Calculated properties

* A15 Nb3Pt (Pm-3n), Ca substituting for Pt, 1 in 8: r²SCAN+SOC DOS near EF (about ±0.4 eV) 0.983 states/eV per atom
* Sc2SbSe (P-6m2, #187), (11-20) surface plane, 7.9 Å thick: mBEEF work function φ 4.03 eV
* CaMg5Se6 (C2/m, #12): DFT (r2SCAN) V/N 21.4 Å³/atom
* titanium(IV) telluride (TiTe2) (R-3m, #166), sheet, thickness of 4 layers: r²SCAN+D3(BJ) computed band gap 0.00 eV [experiment: bulk TiTe2 (P-3m1): band gap 0 eV (metallic, no gap)]
* Ba3Ag5, (110) film, about 9 Å thick, with strontium in place of the outermost barium: hybrid DFT (HSE06) work function φ 2.82 eV
* Sb2SSe2 (R3m), sheet, 3 layers: r²SCAN+rVV10 (remark: doubtful) IP 5.90 eV
* LaAgCuGe2 (I-4m2), (100) surface, 8.5 Å film: vdW-DF3-opt2 (remark: doubtful: it includes the strain energy of another functional's geometry) γ_surf 1.37 J/m²
* Ti2VSn, (110) film, film thickness ~12 Å, plane indexed on the ordered lattice, Pb replacing the outermost Sn atoms: DFT (LDA) net magnetization 0.01 μ_B/atom